Task: estimate the DFT (PBEsol) result for tetragonal TaSiAs (P4/nmm, No. 129).
Answer: V/N 15.8 Å3/atom
When it is measured, the volume is 16.03 Å³/atom (diffraction).

Q: What does DFT-LDA give for cubic TlAgTiMg (F-43m, No. 216)?
A: The V/N is 18.0 Å3/atom.

Task: estimate the r2SCAN+rVV10 result for orthorhombic ordered PbSe0.5Te0.5 (Pmn21, No. 31).
Answer: V/N 32.0 Å3/atom

Task: estimate the PET-OMat-S (machine-learned potential) result for TaVO5 (P21/m) (+1.5% biaxial strain in the (010) plane).
Answer: V/N 13.6 Å3/atom
In the lab, unstrained TaVO5 (Pnma) shows a volume of 16.19 Å³/atom (diffraction).

Q: What does DFT (PBE) give for Au3CuSn4 (C2/m) (-3% biaxial strain in the (001) plane)?
A: The V/N is 22.2 Å3/atom.

Q: What does DFT-LDA give for cubic In4P3N (P-43m, No. 215)?
A: The V/N is 22.2 Å3/atom.

Task: estimate the PET-MAD-S 1.6 (machine-learned potential) result for monoclinic Nb3Ta2HfC6 (Cm, No. 8) (+3% biaxial strain in the (100) plane).
Answer: V/N 11.8 Å3/atom

Q: What does DFT (PBEsol) give for rhombohedral ordered InAs0.25Sb0.75 (R3m, No. 160)?
A: The V/N is 33.0 Å3/atom.

Task: estimate the GFN1-xTB (tight binding) result for trigonal ordered Ga0.25In0.75N (P3m1, No. 156).
Answer: V/N 16.1 Å3/atom

Q: What does vdW-DF give for rhombohedral HAsTe3 (R-3, No. 148) (at 1 GPa)?
A: The V/N is 26.0 Å3/atom.

Task: estimate the SevenNet-0 (machine-learned potential) result for cubic AlCu2Ni (F-43m, No. 216).
Answer: V/N 12.0 Å3/atom

Q: What does DFT (PBEsol) give for HfZr2CN2 (C2/m) (+1% biaxial strain in the (001) plane)?
A: The V/N is 12.1 Å3/atom.

Task: estimate the rev-vdW-DF2 result for purple plague (AuAl2) (Fm-3m) (at 12 GPa).
Answer: V/N 16.9 Å3/atom
Measurements on AuAl2 (Fm-3m) at ambient pressure find a volume of 18.00 Å³/atom (diffraction).

Task: estimate the MACE-MPA-0 (machine-learned potential) result for tetragonal CuCoZr4 (I422, No. 97).
Answer: V/N 18.8 Å3/atom

Q: What does PET-OMat-S (machine-learned potential) give for tetragonal In4P2AsSb (P-4m2, No. 115)?
A: The V/N is 29.6 Å3/atom.

Task: estimate the PBEsol+D3 result for orthorhombic ordered GaP0.2Sb0.8 (Imm2, No. 44).
Answer: V/N 26.7 Å3/atom

Q: What does DFT (PBEsol) give for orthorhombic NbTa2MoC4 (Pmm2, No. 25) (at 5 GPa)?
A: The V/N is 10.8 Å3/atom.

Task: estimate the SevenNet-0 (machine-learned potential) result for tetragonal Sc2BC2 (I4/mmm, No. 139).
Answer: V/N 11.9 Å3/atom

Task: estimate the r2SCAN meta-GGA result for tetragonal Al5AgMoW (P4/mmm, No. 123) (+1.2% biaxial strain in the (100) plane).
Answer: V/N 15.5 Å3/atom

Task: estimate the MACE-MPA-0 (machine-learned potential) result for ZrTiVN3 (P3m1).
Answer: V/N 10.1 Å3/atom

Task: estimate the DFT (PBE) result for KScPb2O6 (Amm2) (at 10 GPa).
Answer: V/N 14.4 Å3/atom

Task: estimate the r2SCAN meta-GGA result for Nb2CSi (Pmmn) (at 3 GPa).
Answer: V/N 14.0 Å3/atom

Task: estimate the MACE-MPA-0 (machine-learned potential) result for rhombohedral Ta2LiNaO6 (R3, No. 146) (+1.5% uniaxial strain along [1-100]).
Answer: V/N 11.8 Å3/atom

Task: estimate the DFT-LDA result for orthorhombic WGe2SiO8 (Imm2, No. 44) (at 4 GPa).
Answer: V/N 9.3 Å3/atom